Computed values

compound & symmetry & case & expt. & method & remark & result \\
\hline
PbO & Pmn21 & - & PbO (P4/nmm): volume = 19.83 Å³/atom (295 K, diffraction) & rev-vdW-DF2 & - & volume per atom 19.1 Å3/atom \\
Cd2Mn3Te5 & Cm & Se substituting for Te (site 4 of 5), 1 in 15 & - & r2SCAN & not the ground state & net μ_spin per cell 45 Bohr magnetons; maximum atom-resolved spin moment 4.447 Bohr magnetons \\
Al4P3As & No. 8 & - & - & PET-MAD-S 1.6 (machine-learned potential) & - & formation energy from the elements -0.70 eV atom⁻¹ \\
BaSrTi2O6 & Fm-3m & - & - & HSE06 & doubtful: it includes the strain energy of another functional's geometry & formation energy referenced to the I4/mcm phases of SrTiO3 and BaTiO3 8.003 meV per atom \\
Zn4Se2TeS & No. 121 & - & - & PBEsol & - & calculated band-gap energy 1.30 eV \\
Zn2CdO3 & No. 186 & neutral oxygen vacancy (next to 3 Cd and 1 Zn), cell size N_atoms = 48 & - & PBE+rVV10L & - & calculated width of the largest electronic gap close to EF 0.306 eV; calculated E_LUMO − E_HOMO 0.306 eV \\
Ga3In3S2Se4 & No. 8 & 2D slab, 2L & - & HSE06@PBE & doubtful & EA 4.04 eV \\
As2Se2S & - & sheet & - & PBE & doubtful: it includes the strain energy of another functional's geometry & enthalpy of mixing from the two-dimensional end members As2Se3 and As2S3 of the same structure type -3.368 meV per atom \\
GaBe3 & No. 187 & - & - & PBEsol & - & unit-cell edge length a 2.464 Å; unit cell dimension c 8.339 Å; density 3.663 g/cm3; nearest-neighbor distance averaged over all atoms 2.296 Å; Ga–neighbour distance averaged over the 12 closest atoms 2.644 Å \\
zinc-blende CdTe & F-43m & - & volume = 34.01 Å³/atom (diffraction) & Stillinger-Weber (force field) & - & volume per atom 34.0 Å3/atom \\
Ga2InPAs2 & No. 156 & silicon-on-gallium substitution (next to 1 As and 3 P), with 25% silicon & - & PBEsol & doubtful & net μ_spin per cell 0.143 Bohr magnetons; maximum atom-resolved spin moment 0.038 Bohr magnetons \\
SnGeSTe & No. 160 & (11-20) face, t_film = 6.2 Å & - & PBEsol & - & nearest-neighbor distance averaged over all atoms 2.565 Å; film thickness (nucleus to nucleus) 4.253 Å; shortest interatomic distance 2.443 Å \\